Q: What does HSE06 give for InAl4Sb5 [No. 44] (+3% biaxial strain in (001), no Poisson relaxation)?
A: The computed smallest direct gap is 1.228 eV.

Q: What does PBEsol give for Mg2Cd2Se2TeS [No. 1]?
A: The lowest optical phonon at the zone centre (negative if imaginary) is 49.03 cm⁻¹.

Task: estimate the r2SCAN result for MgPtAgIn [F-43m].
Answer: density of states within about 0.2 eV of the Fermi level 0.278 states/eV per atom, mean Fermi velocity 12.24 10⁵ m/s, Drude plasma energy (mean over directions) 7.894 eV and resistivity times mean free path, ρλ (mean over directions) 9.712 10⁻¹⁶ Ω m²

Task: estimate the PBEsol result for Rb2CuBi [No. 63].
Answer: formation energy -0.17 eV/atom

Q: What does r2SCAN give for chalcopyrite ZnSiP2?
A: The lowest optical phonon at the zone centre (negative if imaginary) is 109.3 cm⁻¹, the mean electronic relative permittivity is 9.488 and the long-wavelength refractive index (mean over directions) is 3.080.
Measurements on it find an electronic permittivity of 9.68 (along c, 300 K, infrared reflectivity) and a refractive index of 3.31 (at 600 nm, in the basal plane, 300 K).

Q: What does PBEsol+D3(BJ) give for SrAl2S2Se2 [No. 66]?
A: The formation energy is -1.46 eV/atom.

Task: estimate the vdW-DF-cx result for Zr2SSeTe2 [No. 156] (+1% [11-20] uniaxial strain).
Answer: computed band gap 0.00 eV

Task: estimate the PBEsol result for Ba3Ga2WO9 [No. 164].
Answer: bulk modulus 149 GPa

Task: estimate the BEEF-vdW result for MnPd3 [R-3m].
Answer: volume 15.6 Å³/atom
In the lab, MnPd3 (I4/mmm) shows a volume of 14.83 Å³/atom (diffraction).

Q: What does PBEsol give for BeCuAgGeS4 [No. 82] (remark: without LO-TO splitting)?
A: The highest zone-center phonon is 543 cm-1.

Q: What does WC give for Cd2Hg2ZnS5 [No. 119]?
A: The formation energy is -0.48 eV/atom.

Task: estimate the MS1 result for MgTiRhAl [F-43m].
Answer: volume 15.2 Å³/atom

Q: What does evGW@r2SCAN give for Na2YGaS4 [No. 82]?
A: The computed band gap is 5.51 eV.

Q: What does HSE06 give for D019 MoIr3?
A: The computed band gap is 0.00 eV.

Task: estimate the r2SCAN result for MgSe [No. 160] (+1% [1-100] uniaxial strain).
Answer: static dielectric constant 6.7

Task: estimate the r2SCAN+rVV10 result for Cs3RbPb4Br12 [No. 6] (remark: doubtful: it includes the strain energy of another functional's geometry).
Answer: formation energy -1.68 eV/atom